Computed values

* Cd5 Hg1 Se4 Te2 (space group #156), ε_[112̄0] = +1.5%, uniaxial: DFT (PBEsol) (remark: without LO-TO splitting) ω_max(Γ) 190 cm^-1
* zirconium germanate (space group #65): DFT (PBEsol) (remark: without LO-TO splitting) ω_max(Γ) 781 cm^-1; vs observed: ZrGeO4 (I41/a): highest zone-centre phonon = 802 cm⁻¹ (powder, Raman spectroscopy)
* M'-YTaO4 (space group P2/c), +1% biaxial strain in the (100) plane: DFT (PBEsol) (remark: without LO-TO splitting) ω_max(Γ) 798 cm^-1; vs observed: unstrained YTaO4 (M' (modified monoclinic), P2/c): highest zone-centre phonon = 818 cm⁻¹ (powder, Raman-active modes only, Raman spectroscopy)
* HfPt2B2 (space group I4/mmm): MACE-MPA-0 (machine-learned potential) (remark: without LO-TO splitting) ω_max(Γ) 656 cm^-1
* intermetallic RbNaZn₂Bi₂ (space group #164): PET-OMat-S (machine-learned potential) (remark: without LO-TO splitting) ω_max(Γ) 158 cm^-1
* Br2 Cl1 Nb1 O1 (space group #5), ε_[100] = -0.8%, uniaxial: HSE06+D3(BJ) (remark: without LO-TO splitting) ω_max(Γ) 699 cm^-1
* L12 Ni₃Ge (space group #221), ε_[111] = +1.6%, uniaxial: PET-OMat-S (machine-learned potential) (remark: without LO-TO splitting) ω_max(Γ) 288 cm^-1
* CsPb₂F₅ (cesium lead fluoride) (space group #139): r2SCAN meta-GGA (remark: without LO-TO splitting) ω_max(Γ) 307 cm^-1
* Mo2 S1 Se2 Te1 (space group #160), +2.4% (0001) biaxial strain: r2SCAN+D3(BJ) (remark: without LO-TO splitting) ω_max(Γ) 418 cm^-1
* C2 F2 O6 Rb5 Tl1 (space group #6): r2SCAN meta-GGA (remark: without LO-TO splitting) ω_max(Γ) 1435 cm^-1
* Bi2 O1 Se2 (space group #12): MACE-MPA-0+D3(BJ) (machine-learned potential) (remark: without LO-TO splitting) ω_max(Γ) 477 cm^-1
* InAlSTe (space group Pm), +1% biaxial strain in the (001) plane, other dimensions held: DFT (PBEsol) (remark: without LO-TO splitting) ω_max(Γ) 413 cm^-1
* KScSe2 (space group R-3m), on the lattice of KScS2: DFT (PBEsol) (remark: without LO-TO splitting) ω_max(Γ) 310 cm^-1
* Al2PtPd (space group P4/mmm): DFT (PBEsol) (remark: without LO-TO splitting) ω_max(Γ) 345 cm^-1
* intermetallic CrPt₂Pd (space group #123): r2SCAN meta-GGA (remark: without LO-TO splitting) ω_max(Γ) 218 cm^-1
* intermetallic Sc₂ZrTiCu₈ (space group #139), in the Sc₂ZrTiAg₈ lattice: PET-OMat-S (machine-learned potential) (remark: without LO-TO splitting) ω_max(Γ) 168 cm^-1
* Ba₆ZrSe₈ (barium zirconium selenide) (space group #225): r2SCAN meta-GGA (remark: without LO-TO splitting) ω_max(Γ) 168 cm^-1
* Cu₃ZnN (copper zinc nitride) (space group #221): DFT (PBEsol) (remark: without LO-TO splitting) ω_max(Γ) 555 cm^-1
* stannite CuZn₂InS₄ (space group #121), ε_[110] = +1.6%, uniaxial: PET-MAD-S 1.6 (machine-learned potential) (remark: without LO-TO splitting) ω_max(Γ) 325 cm^-1
* Al1 As2 Ga2 In1 Sb2 (space group #8): SevenNet-0 (machine-learned potential) (remark: without LO-TO splitting) ω_max(Γ) 296 cm^-1
* MgCdSSe (space group P3m1), +1% biaxial strain in the (0001) plane: DFT (PBEsol) (remark: without LO-TO splitting) ω_max(Γ) 320 cm^-1
* Mg2TiGeSe6 (space group R3): DFT (PBEsol) (remark: without LO-TO splitting) ω_max(Γ) 267 cm^-1
* Al4 N3 P1 (space group #156), P = 3 GPa: HSE06 hybrid DFT (remark: without LO-TO splitting) ω_max(Γ) 809 cm^-1
* AuGaTe₂ (gold gallium telluride) (space group #122): PET-MAD-S 1.6+D3(BJ) (machine-learned potential) (remark: without LO-TO splitting) ω_max(Γ) 203 cm^-1
* intermetallic LaZnAl (space group #44), +2% (001) biaxial strain: SevenNet-0 (machine-learned potential) (remark: without LO-TO splitting) ω_max(Γ) 217 cm^-1
* CaPb₂SnTe₄ (calcium lead tin telluride) (space group #10), ε_[001] = +1.2%, uniaxial: PET-OMat-S (machine-learned potential) (remark: without LO-TO splitting) ω_max(Γ) 157 cm^-1
* Hg6 Mg1 Se5 Te2 (space group #160): PET-OMAD-S+D3(BJ) (machine-learned potential) (remark: without LO-TO splitting) ω_max(Γ) 311 cm^-1
* Al1 B1 Ga2 Sb4 (space group #156), +2% biaxial strain in (0001), no Poisson relaxation: DFT (PBEsol) (remark: without LO-TO splitting) ω_max(Γ) 507 cm^-1
* MgSnO3 (space group R-3c): DFT (PBEsol) (remark: without LO-TO splitting) ω_max(Γ) 691 cm^-1
* cuprite (copper(I) oxide): r2SCAN meta-GGA (remark: without LO-TO splitting) ω_max(Γ) 646 cm^-1; vs observed: highest zone-centre phonon = 605 cm⁻¹ (cuprite, single crystal, infrared reflectance with Kramers-Kronig transformation)
* wurtzite InP (space group P63mc), +3% shear strain between [11-20] and [0001]: r2SCAN meta-GGA (remark: without LO-TO splitting) ω_max(Γ) 332 cm^-1; vs observed: unstrained InP (zinc blende (B3), F-43m): highest zone-centre phonon = 306.9 cm⁻¹ (confocal micro-Raman)
* CaP3 (space group C2/m), on the lattice of BaP3: r2SCAN meta-GGA (remark: without LO-TO splitting) ω_max(Γ) 416 cm^-1